Computed values

1. Li4Y3LuPt4Ge4 [P-43m]: ωB97X (remark: doubtful: it includes the strain energy of another functional's geometry) energy of mixing from LiLuPtGe and LiYPtGe in the F-43m structure 0.491 meV/atom
2. Ti2MnIr2CoAl2 [P-4m2], Fe dopant on a Mn site, sublattice concentration 1/4: BEEF-vdW (remark: doubtful: it includes the strain energy of another functional's geometry) substitution energy -0.24 eV
3. Ca3SiO [Imma], Te substituting for Si, 1 in 6: DFT-HSE06 calculated widest gap near the Fermi level 0.549 eV, calculated gap between filled and empty levels 0.000 eV [experiment: undoped Ca3SiO (Imma): band gap = 0.87 eV (powder, diffuse reflectance)]
4. V3Se4 [C2/m]: DFT-r2SCAN volume 18.2 Å³/atom [experiment: volume = 18.24 Å³/atom (diffraction)]
5. Nb2O3 [R-3]: DFT-r2SCAN calculated band gap 0.24 eV
6. VW2CN2 (11-20) surface [P-6m2], 7.1 Å thick film: DFT-PBEsol surface energy 3.44 J/m2
7. Sn3PtS7Se [Cm]: DFT-r2SCAN lattice constant a 12.62 Å, lattice constant b 7.440 Å, lattice constant c 7.277 Å
8. Sr4Ir2Cd3In [Cm]: HSE12s volume 29.1 Å³/atom
9. Fe2TlS2 [I4/mmm]: DFT-PBEsol density of states within about 0.2 eV of the Fermi level 0.297 states/eV per atom
10. Cs2LiSb [Cmcm]: DFT-r2SCAN electron effective mass 0.22 m_e
11. SnS2 [I41/amd], C dopant on a S site, sublattice concentration 1/16: vdW-DF-cx (remark: doubtful: it includes the strain energy of another functional's geometry) substitution energy 5.52 eV
12. Ir3Rh (111) surface [Pm-3m], 8.8 Å thick film: MS1 (remark: doubtful) density of states within about 0.2 eV of the Fermi level 1.075 states/eV per atom
13. Mo3Co3Al2 [R32], Pb substituting for Al, 1 in 8: DFT-HSE06 (remark: doubtful: it includes the strain energy of another functional's geometry) substitution energy 2.34 eV
14. Nb3N [Pnma], Hf dopant on a Nb site (14-fold site), sublattice concentration 1/24: N12 density of states within about 0.4 eV of the Fermi level 0.575 states/eV per atom
15. Li2MoOF5 [Cm], neutral Cu interstitial, 27-atom cell: DFT-HSE06 (remark: doubtful) calculated widest gap near the Fermi level 0.880 eV
16. TaMo10 [C2/m], (100) surface, 11.2 Å film: DFT-r2SCAN work function 3.73 eV